| Formula | Space group | Functional | Volume [Å³/atom] | observed |
|---|---|---|---|---|
| Nb2IrGa3 | R-3m | DFT (r2SCAN) | 15.4 | - |
| S | P3221 | SCAN+rVV10 | 24.7 | S (Fddd): volume 25.52 Å³/atom (diffraction) |
| C22Br14 | #12 | r2SCAN+rVV10 | 19.7 | - |
| NiRhTe | F-43m | DFT (r2SCAN) | 17.6 | - |